Computed values

With HSE06, we obtain for AgF$_{4}$Mg (No. 14) a formation energy per atom of -2.3 eV atom⁻¹.

With r2SCAN, we obtain for Pd$_{3}$Zr (No. 139) a formation energy per atom of -0.8 eV atom⁻¹. In the lab, Pd3Zr (P63/mmc) shows a formation enthalpy of -338 kJ/mol.

With rVV10, we obtain for SSe$_{5}$Ti$_{3}$ (No. 156) a formation energy per atom of -1.1 eV atom⁻¹.

Calculations on Ca$_{2}$O$_{7}$V$_{2}$ (No. 12) with r2SCAN+D3(BJ) yield a formation energy per atom of -3.0 eV atom⁻¹. When Ca2O7V2 (P-1) is measured, the formation enthalpy is -3088.6 kJ/mol (298 K).

Calculations on MoV$_{2}$W (No. 225) with HSE06 yield a formation energy per atom of -0.1 eV atom⁻¹.

Calculations on Au$_{2}$SSe$_{3}$Tl$_{2}$ (No. 38) with PBEsol yield a formation energy per atom of -0.2 eV atom⁻¹.

With r2SCAN+D4, we obtain for AlBaInTe$_{4}$ (No. 125) a formation energy per atom of -1.0 eV atom⁻¹.

Calculations on Cu$_{4}$Rh (No. 87) with AM05 yield a formation energy per atom of 0.0 eV atom⁻¹.

Calculations on Gd$_{2}$Ni$_{2}$Sn (No. 71) with HSE06 (remark: doubtful: it includes the strain energy of another functional's geometry) yield a formation energy per atom of -0.6 eV atom⁻¹.

With optB88-vdW, we obtain for Hf3TaN3 (R3m) (remark: doubtful: it includes the strain energy of another functional's geometry) a formation energy per atom of -1.6 eV atom⁻¹.

Calculations on LiCo6P4 (P-6m2) with r2SCAN yield a formation energy per atom of -0.6 eV atom⁻¹.

Calculations on CdIn$_{6}$W$_{3}$Zn$_{2}$ (No. 69) with PET-OMAD-S (machine-learned potential) yield a formation energy per atom of 0.4 eV atom⁻¹.

Calculations on CGe$_{2}$Pt$_{3}$Ti$_{3}$ (No. 119) with HSE06 yield a formation energy per atom of -0.5 eV atom⁻¹.

With PET-OMat-S (machine-learned potential), we obtain for BaCdIr$_{2}$ (No. 166) a formation energy per atom of 0.0 eV atom⁻¹.

Calculations on Al$_{2}$HfRu (No. 216) with PBEsol yield a formation energy per atom of -0.5 eV atom⁻¹.

With PET-OMat-S (machine-learned potential), we obtain for V9Ti2Re (Cmmm) a formation energy per atom of -0.1 eV atom⁻¹.

With vdW-DF2, we obtain for NaBaYWO6 (F-43m) a formation energy per atom of -3.1 eV atom⁻¹.

Calculations on BaInSnZn$_{2}$ (No. 119) with PET-MAD-S 1.6 (machine-learned potential) yield a formation energy per atom of -0.5 eV atom⁻¹.

Calculations on Cu$_{2}$MgSc$_{3}$ (No. 123) with PBEsol yield a formation energy per atom of -0.2 eV atom⁻¹.

Calculations on FLaS$_{2}$Sr (No. 129) with vdW-DF-cx yield a formation energy per atom of -3.0 eV atom⁻¹.

Calculations on Sc4SbGaN2 (P-6m2) with LDA (remark: doubtful: it includes the strain energy of another functional's geometry) yield a formation energy per atom of -1.6 eV atom⁻¹.

With RPA@r2SCAN, we obtain for BeHMgP (No. 156) a formation energy per atom of -0.4 eV atom⁻¹.

With BEEF-vdW, we obtain for IrPtTaZn (No. 119) a formation energy per atom of -0.5 eV atom⁻¹.

With WC, we obtain for HfZn$_{2}$ (No. 164) a formation energy per atom of -0.1 eV atom⁻¹.